Computed values

compound & space group & case & theory & remark & result & experimental value \\
\hline
A15 Zr3Au & - & - & DFT (PBE) & - & D(E) averaged from about 0.2 eV below to about 0.2 eV above E_F 1.049 states/eV per atom & - \\
SnZnO2 & P-4m2 & - & DFT (LDA) & - & D(E) averaged from about 0.2 eV below to about 0.2 eV above E_F 0.044 states/eV per atom & - \\
ordered Cd0.6Zn0.4O & #166 & -1% [0001] uniaxial strain & PW91 & doubtful & D(E) averaged from about 0.2 eV below to about 0.2 eV above E_F 0.020 states/eV per atom & - \\
Pb3Ge3Si4 & #44 & lattice fixed to that of Sn3Ge3Si4 & DFT (PBE) & - & D(E) averaged from about 0.2 eV below to about 0.2 eV above E_F 0.168 states/eV per atom & - \\
TiNiAl2 & #139 & +4.5% [001] uniaxial strain & DFT (PBE) & doubtful & D(E) averaged from about 0.2 eV below to about 0.2 eV above E_F 0.930 states/eV per atom; total energy per atom referenced to zero strain 0.478 meV atom⁻¹; axial stress under uniaxial loading (tensile positive) 0.618 GPa & - \\
Zr6CoAl2 & #189 & - & DFT (LDA) & doubtful: the k-mesh, or the interpolation on it, may be too coarse & D(E) averaged from about 0.2 eV below to about 0.2 eV above E_F 1.143 states/eV per atom & - \\
Fe3Ni3AlSb & Amm2 & - & DFT (PBE) & - & D(E) averaged from about 0.2 eV below to about 0.2 eV above E_F 0.774 states/eV per atom; spin polarisation near the Fermi level -29.21 %; largest atomic spin magnetic moment 2.029 μB & - \\
ScCu2 & I4/mmm & - & DFT (r2SCAN) & - & D(E) averaged from about 0.2 eV below to about 0.2 eV above E_F 0.360 states/eV per atom; Fermi-surface average of v_F 5.333 10⁵ m/s & - \\
Mn2RuCoGe2 & #187 & - & DFT (PBEsol) & - & D(E) averaged from about 0.2 eV below to about 0.2 eV above E_F 0.699 states/eV per atom; spin polarisation near the Fermi level 3.10 %; largest atomic spin magnetic moment 2.477 μB & - \\
ordered Ta0.5Nb0.5C & #123 & at a pressure of 2.5 GPa & DFT (PBEsol) & - & D(E) averaged from about 0.2 eV below to about 0.2 eV above E_F 0.329 states/eV per atom; Fermi-surface average of v_F 8.713 10⁵ m/s & - \\
tetragonal SrRuO3 & #140 & +1.2% [100] uniaxial strain & WC & - & D(E) averaged from about 0.2 eV below to about 0.2 eV above E_F 0.547 states/eV per atom; spin polarisation near the Fermi level -19.44 %; largest atomic spin magnetic moment 1.046 μB & unstrained SrRuO3 (Pnma): ordered moment = 1.4 μB (for Ru, neutron powder diffraction) \\
ordered Sn0.25Si0.75 & #115 & lattice fixed to that of GeSi3 & DFT (PBEsol) & doubtful & D(E) averaged from about 0.2 eV below to about 0.2 eV above E_F 0.032 states/eV per atom & - \\